Calculated properties

At the PET-MAD-S 1.6+D3(BJ) (machine-learned potential) level, trigonal Ga4Al4TeSe7 (space group P3m1, #156) (+2% uniaxial deformation along [11-20], cell otherwise fixed) (remark: without LO-TO splitting) shows a highest phonon wavenumber at q = 0 (without LO–TO splitting) of 437 1/cm. According to PBEsol, pyrite-type RuTe2 (under 3 GPa pressure) has a G_H of 87.62 GPa, a Hill-averaged Young's modulus of 219.4 GPa, a single-crystal elastic constant C11 of 297.3 GPa, a single-crystal elastic constant C12 of 72.29 GPa, a single-crystal elastic constant C44 of 74.06 GPa and a ν_H of 0.252. According to PET-OMAD-S (machine-learned potential), MgMoN2 (space group P63/mmc) (+3% biaxial strain in the (10-10) plane) (remark: without LO-TO splitting) has a highest phonon wavenumber at q = 0 (without LO–TO splitting) of 750 1/cm. At the LDA level, monoclinic AsTe2 (space group C2/m, #12) ([001], [010] shear strain component = +4.5%) shows a lowest zone-center optical phonon frequency (negative if imaginary) of 46.75 1/cm. At the SevenNet-0 (machine-learned potential) level, monoclinic Ba2V3O9 (space group P21, #4) ((001) biaxial strain, ε = +1%) shows a strain energy per atom of 0.835 meV atom⁻¹ and an avg. in-plane stress (+ = tension) of 0.822 GPa. At the r²SCAN+D3(BJ)-ATM level, tetragonal SrCdBiF (space group P4/nmm, #129) (uniaxially strained by +1% along [110]) shows a V/N of 24.3 Å³ per atom. According to PBEsol, cubic VO2 (space group Fm-3m, #225) has a V/N of 8.6 Å³ per atom. Measurements on VO2 (P21/c) find a volume of 9.79 Å³/atom (diffraction). At the PBEsol level, tetragonal CuPt4 (space group I4/m, #87) (+1.6% biaxial strain in (001), no Poisson relaxation) shows a lowest zone-center optical phonon frequency (negative if imaginary) of 94.87 1/cm. According to PBEsol, cubic W6ZnSi (space group Pm-3, #200) has an incompressibility of 285 GPa. According to r2SCAN, hexagonal BaCdOPo (space group P63mc, #186) (+2.25% biaxial strain in (10-10), no Poisson relaxation) has a mean nearest-neighbour (NN) spacing of 2.468 Å, a minimum first-shell distance around Ba of 2.667 Å and a maximum first-shell Ba–neighbour separation r_max of 2.698 Å. According to PBEsol, rhombohedral Sc5Y3N8 (space group R-3m, #166) has a lowest zone-center optical phonon frequency (negative if imaginary) of 74.08 1/cm. At the TM level, orthorhombic CaMgHgF6 (space group Imm2, #44) shows a V/N of 12.6 Å³ per atom.